{"formula": "ordered Mg0.5Zn0.5O", "sg": "P4/mmm, no. 123", "observed": "Mg0.5Zn0.5O (alloy, P63mc): band gap 4.5 eV (film)", "xc": "r2SCAN+D4", "calculated smallest direct gap [eV]": 3.774}
{"formula": "GaTe", "sg": "R3m", "case": "sheet, 4 layers", "observed": "GaTe (P63/mmc): smallest direct gap 1.45 eV (film, optical transmission)", "xc": "SCAN", "calculated smallest direct gap [eV]": 1.078}
{"formula": "ordered Ge0.5Sn0.5O2", "sg": "Cmmm, no. 65", "case": "(100) surface plane, 6.5-Å-thick slab", "xc": "HSE06@PBE", "calculated smallest direct gap [eV]": 2.508}
{"formula": "ordered Sc0.75Al0.25N", "sg": "C2/m, no. 12", "case": "(010) surface plane, 7.7-Å-thick slab", "xc": "DFT (PBEsol)", "calculated smallest direct gap [eV]": 0.560}